First-principles data

La2AsO2 [#139], on the lattice of Y2AsO2 by DFT-PBEsol (remark: without LO-TO splitting) → top zone-centre optical mode 533 1/cm
GaNaSe2 [#122] by DFT-PBEsol → unit-cell edge length a 6.653 Å, cell length c 9.422 Å, calculated density 3.992 g/cm3, nearest-neighbor distance averaged over all atoms 2.527 Å
Nb4CuSn [I422] by DFT-HSE06 → electronic density of states near the Fermi level (within about 0.2 eV) 0.599 states/eV per atom, polycrystalline shear modulus in the Voigt-Reuss-Hill approximation 89.61 GPa, E_Hill 230.2 GPa, elastic constant C11 266.6 GPa, elastic constant C12 148.1 GPa, elastic constant C13 116.2 GPa
Sn3Co6Zr2Hf [#71] by PBEsol+SOC → net magnetization 0.5 μB per atom
Te4Sb3AsBr4 [#8], on the lattice of Te4Sb3AsI4 by rVV10 → min. optical phonon freq. at Γ (imag. as negative) 32.19 1/cm
Au2V3 [#139] by PET-OMat-S (machine-learned potential) → incompressibility 161 GPa
CdS [#136] by DFT-PBEsol → min. optical phonon freq. at Γ (imag. as negative) 18.44 1/cm
Ti2NbTaC3 [#160] by PET-MAD-S 1.6 (machine-learned potential) → min. optical phonon freq. at Γ (imag. as negative) 87.80 1/cm
Li5LaF8 [#119] by DFT-r2SCAN → ΔHf -3.4 eV/atom
CuLuSe2 [P3m1], on the lattice of CuGaSe2 by DFT (LDA) → computed direct gap Eg,dir 0.494 eV
Sn3GaAu4Mg4 [#215] by MACE-MPA-0 (machine-learned potential) → average volume per atom 22 Å3/atom
ordered SiSe0.5S1.5 [#164] by r2SCAN+D4 → ΔHf -0.6 eV/atom
Ag2GeMoN4 [I-4] by MACE-MPA-0 (machine-learned potential) → min. optical phonon freq. at Γ (imag. as negative) 21.07 1/cm
Cd3Mg3S4Se2 [#99] by DFT-r2SCAN → ΔHf -1.1 eV/atom
SnHgCu2S4 [#121], +0.75% biaxial strain in the (001) plane by DFT-HSE06 → computed direct gap Eg,dir 0.766 eV, ΔE vs. the undeformed cell 0.568 meV atom⁻¹, mean biaxial stress (tension positive) 0.593 GPa [measured: unstrained SnHgCu2S4 (I-42m): band gap 0.83 eV (powder, UV/Vis/NIR diffuse reflectance)]
HfTa2B6 [#191] by mBEEF → average volume per atom 9 Å3/atom
AlAuNb [#194] by HISS → electronic density of states near the Fermi level (within about 0.2 eV) 0.401 states/eV per atom
CuAl2-type In2Ag, -2% biaxial strain in the (001) plane by DFT-PBEsol → electronic density of states near the Fermi level (within about 0.2 eV) 0.370 states/eV per atom, mean biaxial stress (tension positive) -2.401 GPa
Ti3HfC2N2 [#123] by GFN1-xTB (tight binding) → min. optical phonon freq. at Γ (imag. as negative) 153.5 1/cm
CuSeO3 [#2], at 8 GPa by r2SCAN+D3(BJ) (remark: not the ground state; doubtful) → longest O bond length in the first coordination shell 2.071 Å
CsBC [#187] by DFT-PBEsol → average volume per atom 14 Å3/atom
In3Al3N5Sb [Cm] by PET-OMAD-S (machine-learned potential) → ΔHf -0.4 eV/atom
K3GeSe3 [C2/m], -2.4% biaxial strain in the (010) plane by GLLB-SC → computed electronic band gap 3.4 eV
AgRbBr2 [#129], on the lattice of CsAgBr2 by DFT-PBEsol (remark: without LO-TO splitting) → top zone-centre optical mode 160 1/cm
CsKAgSb [P21/m], -1.2% biaxial strain in the (001) plane by r2SCAN+D3(BJ)+SOC → ΔE vs. the undeformed cell 0.654 meV atom⁻¹, mean biaxial stress (tension positive) -0.236 GPa
Fe3GeAl2 [#123] by DFT (LDA) → net magnetization 0.1 μB per atom
GaNaGeSeS3 [#1] by DFT-PBEsol → average high-frequency dielectric constant 5.283, mean long-wavelength refractive index 2.298
ordered Sn1.5Si1.5Pb [#38], at 2 GPa by DFT-HSE06 → min. optical phonon freq. at Γ (imag. as negative) 17.69 1/cm
Pd7Y [#225] by DFT-HSE06 → min. optical phonon freq. at Γ (imag. as negative) 84.78 1/cm
CuAgGe2N2O2 [Pm] by LDA+U (remark: doubtful: it includes the strain energy of another functional's geometry) → energy relative to the composition-weighted average of CuGeNO and AgGeNO in their Pmc21 forms -3.576 meV atom⁻¹
NbVW [I4mm] by SevenNet-l3i5 (machine-learned potential) → incompressibility 212 GPa
Au2HPS4 [#1], +3% biaxial strain in the (001) plane by DFT-PBEsol → min. optical phonon freq. at Γ (imag. as negative) 42.68 1/cm, average high-frequency dielectric constant 5.874, mean long-wavelength refractive index 2.424